With PET-OMat-S (machine-learned potential), we obtain for wolframite-type scandium orthotantalate (-0.8% equibiaxial strain in (100)) an energy relative to the unstrained cell of 1.023 meV/atom and a mean in-plane stress, positive in tension of -1.756 GPa.
Calculations on the zinc tin oxide ZnSnO2 [Pmm2, orthorhombic] (at 6 GPa) with PBE+D3(BJ) yield a volume of 14.0 Å³ per atom.
Calculations on NaGe3P3 [Pmc21, orthorhombic] (-1% equibiaxial strain in (001)) with PET-OMat-S+D3(BJ) (machine-learned potential) yield a volume of 21.5 Å³ per atom. Measurements on unstrained NaGe3P3 (Pmc21) find a volume of 22.51 Å³/atom (93 K, diffraction).
With SevenNet-0 (machine-learned potential), we obtain for the molybdenum chromium oxide MoCr3O8 [Cmmm, orthorhombic] a lowest optical phonon at the zone centre (negative if imaginary) of 72.12 cm⁻¹.
Calculations on fluorite titanium(IV) oxide [Fm-3m, cubic] with DFT-LDA yield a volume of 8.9 Å³ per atom. Measurements on TiO2 (P42/mnm) find a volume of 10.41 Å³/atom (diffraction).
With DFT-LDA, we obtain for ZrCl4 [P2/c] a mean electron mass of 2.16 electron masses.
Calculations on CsSrGa4H4 [P2/m] with PET-OMat-S (machine-learned potential) yield a volume of 19.2 Å³ per atom.
With MACE-MPA-0 (machine-learned potential), we obtain for CSi3O8 [C2/m, monoclinic] a volume of 8.1 Å³ per atom.